Simulation summary

Q: What does r2SCAN give for the (10-11) surface of HfMn₃ [P3m1, #156]?
A: The surface energy γ is 2.11 J/m2.

Task: estimate the HSE06 result for YGaTe₃ [Cmc2₁, #36].
Answer: calculated smallest valence-to-conduction band separation at the same k-point 1.04 eV

As measured, HfZn2 (Fd-3m) has a volume of 16.34 Å³/atom (diffraction).
Task: estimate the r2SCAN result for C15 HfZn₂.
Answer: mean atomic volume 16.1 Å3/atom

In the lab, NaRhO2 (R-3m) shows a volume of 10.75 Å³/atom (diffraction).
Q: What does r2SCAN+rVV10 give for NaRhO₂ [P6₃/mmc, #194]?
A: The mean atomic volume is 10.7 Å3/atom.